Comparing methods with experiment: lattice constant a

cubic K2SnBr6 (Fm-3m)
- calculated, r2SCAN: 10.64 Å
- calculated, PBEsol: 10.52 Å
- calculated, PBE: 10.85 Å
- expt.: 10.5 Å (J1_1 (K2PtCl6 type), diffraction)
- expt.: 10.48 Å (K2PtCl6 type)

La3CoGaS7 (P63)
- calculated, HSE06: 10.13 Å
- expt.: 10.169 Å (173 K, X-ray diffraction)
- expt.: 10.138 Å (powder XRD)

GdCuSn (P63mc)
- calculated, PBE: 4.574 Å
- expt.: 4.533 Å (polycrystal, 295 K, powder X-ray diffraction)

ErAuCu4 (F-43m)
- calculated, PBEsol: 7.004 Å
- expt.: 7.079 Å (AuBe5 type, 298 K, annealed at 500 C, value read from a graph, X-ray powder diffraction)